First-principles data

When the Rh-Zn compound RhZn (Pm-3m) is calculated with PET-MAD-S 1.6 (machine-learned potential), the volume is 13.3 Å³/atom.
When NaBeAs (sodium beryllium arsenide) (P-6m2) is calculated with PBEsol, the calculated smallest direct gap is 1.197 eV.
When Mo2Si3C5 (R3m) (-1.5% uniaxial strain along [0001]) is calculated with PBEsol, the volume is 11.1 Å³/atom.
We ran HSE06 on the Sc-Co-Pd compound Sc2CoPd (P4/mmm) (remark: doubtful; without LO-TO splitting) and found that its highest zone-center phonon frequency is 285 cm-1.
We ran CHGNet 0.3.0 (machine-learned potential) on the Ca-Y-Ir-Rh compound CaYIrRh3 (R3m) and found that its volume is 18.2 Å³/atom.
We ran r2SCAN on SnSiGe2 (P-4m2) (-0.75% biaxial strain in the (001) plane) and found that its strain normal to the (001) plane is 0.552 %.
When the V-Au compound VAu4 (C2/m) is calculated with BEEF-vdW, the density of states within about 0.4 eV of the Fermi level is 0.741 states/eV per atom and the largest spin moment on one atom is 2.374 μB. Experiment gives VAu4 (I4/m) an ordered moment of 1 μB (for V, pulsed-field magnetization).
We ran HISS on the Sc-Zn-Al compound Sc2ZnAl3 (R-3m) and found that its density of states within about 0.2 eV of the Fermi level is 0.510 states/eV per atom.